Simulation summary

monoclinic SrLaN₃ in C2/m, No. 12 / DFT-r2SCAN / formation energy per atom -0.9 eV atom⁻¹
orthorhombic Sc₄Ir₃Hg₂ in Cmmm, No. 65 / DFT-r2SCAN / formation energy per atom -0.9 eV atom⁻¹
tetragonal Ti₇Pd₁₁In₂ in P4/mmm, No. 123 / DFT-r2SCAN / formation energy per atom -0.6 eV atom⁻¹
tetragonal La₂₃GdO₃₂Cl₈ in P4mm, No. 99 / DFT-r2SCAN / formation energy per atom -3.6 eV atom⁻¹
monoclinic La₃ScNi₄ in Pm, No. 6 / DFT-r2SCAN / formation energy per atom -0.3 eV atom⁻¹
cubic Hf₂Ti₆C₃N₄ in P4₃32, No. 212 / DFT-r2SCAN / formation energy per atom -1.5 eV atom⁻¹
triclinic MnZn₅In₁₁AlSn₆Sb₂₄ in P1, No. 1 / DFT-r2SCAN / formation energy per atom -0.2 eV atom⁻¹
ZrTe2 in P-3m1 / vdW-DF-cx / formation energy per atom -0.9 eV atom⁻¹; vs measured: formation enthalpy = -294.1 kJ/mol, or -1.016 eV/atom (powder, 298.15 K, fluorine combustion calorimetry)
KBaHfWO5N in Imm2 / DFT-r2SCAN / formation energy per atom -2.7 eV atom⁻¹
monoclinic Na₄B₂O₅ in C2/c, No. 15 / DFT-HSE06 / formation energy per atom -2.1 eV atom⁻¹
tetragonal Cu₄Zn in I4/mmm, No. 139 / optB86b-vdW / formation energy per atom 0.0 eV atom⁻¹
tetragonal TaWCoTl in I4/mmm, No. 139 / DFT-r2SCAN / formation energy per atom 0.1 eV atom⁻¹
rhombohedral CaTiO₃ (calcium titanate) in R3c, No. 161 / DFT-r2SCAN / formation energy per atom -3.4 eV atom⁻¹; vs measured: CaTiO3 (Pnma): formation enthalpy = -1661 kJ/mol, or -3.442 eV/atom (298 K, Kubaschewski's thermochemical tables)
orthorhombic Rh₅Cd₂SiB₂ in Pmc2₁, No. 26 / DFT-r2SCAN / formation energy per atom -0.4 eV atom⁻¹
tetragonal RaO₂ in I4/mmm, No. 139 / DFT-r2SCAN / formation energy per atom -2.0 eV atom⁻¹
orthorhombic NbW₂B in Pmmn, No. 59 / DFT-r2SCAN / formation energy per atom -0.4 eV atom⁻¹
monoclinic BiAsTe₃ in P2₁/m, No. 11 / r²SCAN+rVV10 / formation energy per atom -0.1 eV atom⁻¹
triclinic HgSe (mercury selenide) in P1, No. 1, ISPIN = 1 / r²SCAN+rVV10 / formation energy per atom -0.2 eV atom⁻¹; vs measured: HgSe (F-43m): formation enthalpy = -10.4 kcal/mol (298 K)
trigonal Ni₁₅Au₆Si in P3, No. 143 / DFT-r2SCAN / formation energy per atom 0.0 eV atom⁻¹
Ta3AuSnC2 in P2/m / DFT-PBEsol / formation energy per atom -0.5 eV atom⁻¹
monoclinic Si₇C₇H₉ in C2/m, No. 12 / DFT-r2SCAN / formation energy per atom -0.1 eV atom⁻¹
cubic Th₃(BO₃)₄ in I-43d, No. 220 / DFT-r2SCAN / formation energy per atom -3.1 eV atom⁻¹
tetragonal W₂Ge in P4/nmm, No. 129 / rev-vdW-DF2 / formation energy per atom 0.1 eV atom⁻¹
orthorhombic LiZn₂InTe₄ in P222₁, No. 17 / r²SCAN+rVV10 / formation energy per atom -0.6 eV atom⁻¹